Formula; Symmetry; Functional; Volume [Å³/atom]; observed
BiMo3; P4/nmm; r²SCAN+rVV10; 20; -
Ga2In2FeZnO7N; P3m1; r²SCAN+U; 12; -
Rh2GeS5; C2/c; r²SCAN+rVV10; 18; -
TiCuBiO4; P21; r²SCAN+rVV10; 13; -
Zn2FeEr; P-3m1; DFT (r2SCAN); 17; -
InMoO3; R32; r²SCAN+U; 12; -
P2S5; C2; r²SCAN+rVV10; 23; -
RbPO3; Cmcm; DFT (r2SCAN); 19; RbPO3 (P21/c): volume = 16.50 Å³/atom (diffraction)
HfTbNa3O5; C2/m; DFT (r2SCAN); 13; -
IrLi2TeSe5; P21; DFT (r2SCAN); 23; -
VTiB4; P6/mmm; DFT (r2SCAN); 8; -
Mn2NaNS; P4mm; DFT (r2SCAN); 17; -
IrY2Se5; P21/m; r²SCAN+rVV10; 22; -
NiSi2; Cmcm; DFT (r2SCAN); 15; NiSi2 (Fm-3m): volume = 13.17 Å³/atom (diffraction)
SnZnP2; P-4m2; r²SCAN+rVV10; 22; -
Bi3Cu3Ni2; C2/m; r²SCAN+rVV10; 18; -